DFT results

Calculations on ScInSe2 (#194) (+2% biaxial strain parallel to (0001), zero out-of-plane strain) with r²SCAN (remark: without LO-TO splitting) yield a highest optical phonon frequency at Γ of 281 cm^-1. With MACE-MPA-0 (machine-learned potential), we obtain for Ca2AgZn3 (#166) (remark: without LO-TO splitting) a highest optical phonon frequency at Γ of 158 cm^-1. Calculations on In3Ga5Se5S3 (#156) (+1.5% (0001) biaxial strain) with MACE-MPA-0+D3(BJ) (machine-learned potential) (remark: without LO-TO splitting) yield a highest optical phonon frequency at Γ of 303 cm^-1. Calculations on MgLa2Y (#99) with SOGGA (remark: without LO-TO splitting) yield a highest optical phonon frequency at Γ of 209 cm^-1. With MACE-MPA-0 (machine-learned potential), we obtain for Fe5Rh (#12) (remark: without LO-TO splitting) a highest optical phonon frequency at Γ of 256 cm^-1. Calculations on Nb3IrPt2 (#123) with PET-OMat-S (machine-learned potential) (remark: without LO-TO splitting) yield a highest optical phonon frequency at Γ of 218 cm^-1. Calculations on Cs3Ag2I (#123) with r²SCAN (remark: without LO-TO splitting) yield a highest optical phonon frequency at Γ of 71 cm^-1. With GGA-PBEsol, we obtain for PbGe2Te3 (#8) (-2% (001) biaxial strain) (remark: without LO-TO splitting) a highest optical phonon frequency at Γ of 144 cm^-1. Calculations on Sb6GaP3As4 (#160) (using the In6GaP3As4 cell parameters) with PET-OMat-S (machine-learned potential) (remark: without LO-TO splitting) yield a highest optical phonon frequency at Γ of 218 cm^-1. Calculations on TiVC2 (P63/mmc) with GGA-PBEsol (remark: without LO-TO splitting) yield a highest optical phonon frequency at Γ of 677 cm^-1. Calculations on ZnSe (zinc(II) selenide) (#156) (+3% (0001) biaxial strain) with GGA-PBEsol (remark: without LO-TO splitting) yield a highest optical phonon frequency at Γ of 236 cm^-1. When unstrained ZnSe (zinc blende, F-43m) is measured, the highest zone-centre phonon is 205 cm⁻¹ (powder, 300 K, Raman scattering). Calculations on Al2GeO (#122) with GGA-PBEsol (remark: without LO-TO splitting) yield a highest optical phonon frequency at Γ of 462 cm^-1. With r²SCAN, we obtain for MgNiCuZn (#216) (at a pressure of 2.5 GPa) (remark: without LO-TO splitting) a highest optical phonon frequency at Γ of 324 cm^-1. With HSE, we obtain for TiS2 (titanium(IV) sulfide) (#136) (remark: without LO-TO splitting) a highest optical phonon frequency at Γ of 413 cm^-1. With HSE, we obtain for V2Mn (I4/mmm) (-0.5% biaxial strain in the (110) plane) (remark: without LO-TO splitting) a highest optical phonon frequency at Γ of 404 cm^-1. Calculations on Ta4W5 (#164) with EAM (force field) (remark: without LO-TO splitting) yield a highest optical phonon frequency at Γ of 187 cm^-1.